Calculated properties

MoSeTe (R3m, no. 160) (strained +2.25% in shear between [11̄00] and [112̄0]) was studied in PET-OMat-S+D3(BJ) (machine-learned potential) (remark: without LO-TO splitting), where its maximum zone-center phonon frequency (no LO-TO splitting) equals 321 cm^-1. ringwoodite (Mg₂SiO₄) was studied in PBEsol, where its theoretical energy band gap equals 4.9 eV. In experiments on Mg2SiO4 (forsterite, Pnma), the band gap is 7.8 eV. Within r²SCAN, NbTi2Mo3N6 (P3m1) (at 7.5 GPa) is found to have a mean atomic volume of 10 Å³/atom. TaNbC (P3m1) (+0.75% biaxial strain in the (0001) plane) was studied in r²SCAN, where its density of states N(E) averaged over approximately EF ± 0.2 eV equals 0.259 states/eV per atom. Within PBE+U, PtCrO₃ (R3̄, no. 148) is found to have a unit-cell parameter a of 5.274 Å and a c lattice constant of 14.10 Å. Within PBE, La₄Mn₃RuSi₄ (Pmm2, no. 25) is found to have a magnetic moment of 0.5 μB per atom. Within r2SCAN+rVV10, diamond-structure Pb is found to have a bulk modulus B of 32 GPa. In the lab, Pb (fcc (cF4), Fm-3m) shows a bulk modulus of 41.9 GPa (300 K, ultrasonic measurement). A sheet of WS2 (+2% biaxial strain in its plane) was studied in rSCAN, where its lowest optical phonon frequency at Γ (imaginary shown as negative) equals 289.2 cm^-1. Within r²SCAN, InGa₃Al₂As₆ (P3m1, no. 156) (biaxially strained by -0.5% in the (112̄0) plane) is found to have a unit-cell parameter a of 4.034 Å, a c lattice constant of 19.96 Å, a density of 4.866 g cm⁻³, an average nearest-neighbour interatomic distance of 2.463 Å, a shortest In–X distance (X in the first shell) of 2.557 Å and a distance from In to its farthest first-shell neighbor of 2.626 Å. Within LDA, ZrSi4C3Ge2 (P3m1) is found to have a density of states N(E) averaged over approximately EF ± 0.2 eV of 0.305 states/eV per atom. Within PBEsol, IrO2 (Pa-3) (+2% biaxial strain in the (111) plane, other dimensions held) (remark: doubtful) is found to have a density of states N(E) averaged over approximately EF ± 0.4 eV of 0.628 states/eV per atom. Ga3B3N4P2 (P3m1) (on the lattice of Al3B3N4P2) was studied in rev-vdW-DF2, where its density of states N(E) averaged over approximately EF ± 0.4 eV equals 0.235 states/eV per atom.